Computed values

HSE gives F2 I2 K2 Pt1 (space group Immm) a calculated bandgap energy of 1.1 eV.
HSE predicts that F5 I1 Mn1 Ra2 (space group Immm) has a calculated bandgap energy of 5.3 eV.
HSE predicts that O3 Pb2 (space group R3c) has a calculated bandgap energy of 1.2 eV.
HSE predicts that perovskite KCuF3 (space group I4/mcm) has a calculated bandgap energy of 4.4 eV.
r2SCAN+rVV10 gives Cl4 Cr1 Tl2 (space group Cmce) a calculated bandgap energy of 0.6 eV.
HSE predicts that tetragonal LaOF (space group P4/nmm) has a calculated bandgap energy of 6.4 eV.
HSE gives In1 N2 Sc1 (space group Pna2_1) a calculated bandgap energy of 3.1 eV.
DD-r2SCANH with spin-orbit coupling gives defect chalcopyrite CdIn2Te4 (space group I-4) a calculated bandgap energy of 1.6 eV. In experiments on it, the band gap is 1.27 eV (optical absorption).
HSE gives Bi1 Br1 O2 Tl1 (space group P4/mmm) a calculated bandgap energy of 2.3 eV.
GGA-PBE gives Al1 Cu1 Li4 S4 (space group I-42m) a calculated bandgap energy of 2.4 eV.
HSE gives Ca2 Mo1 O6 Sr1 (space group R3) a calculated bandgap energy of 4.1 eV.
GGA-PBE gives Cs1 K1 (space group P-6m2) a calculated bandgap energy of 0.0 eV.
r2SCAN+rVV10 gives Hf1 P1 S2 (space group P-3m1) a calculated bandgap energy of 0.1 eV.
HSE gives Li1 Na5 O6 (space group P-62m) a calculated bandgap energy of 3.5 eV.
HSE gives B2 Be1 C2 (space group Imm2) a calculated bandgap energy of 1.6 eV.
r2SCAN+U predicts that Ca4 Mn3 O12 Sn1 (space group P2_1/c) has a calculated bandgap energy of 0.9 eV.
HSE gives Cs2PdCl2F4 (space group I4/mmm) a calculated bandgap energy of 2.9 eV.
r2SCAN+U+rVV10 predicts that Cl7 Li5 Mn1 (space group P2/m) has a calculated bandgap energy of 2.7 eV.
GGA-PBE predicts that FeCo3H (space group Pm-3m) has a calculated bandgap energy of 0.0 eV.
r2SCAN+rVV10 predicts that Br2 Ca1 (space group C2/m) has a calculated bandgap energy of 5.0 eV.
HSE gives Br6 Pd1 Se2 (space group P-1) a calculated bandgap energy of 2.2 eV.
HSE gives PH3 (space group R3m) a calculated bandgap energy of 4.9 eV.
r²SCAN predicts that Eu1 P2 Zn2 (space group P-3m1) has a calculated bandgap energy of 0.0 eV.
HSE predicts that α-BiB3O6 (space group C2) has a calculated bandgap energy of 5.4 eV. As measured, it has a band gap of 4.55 eV (single crystal).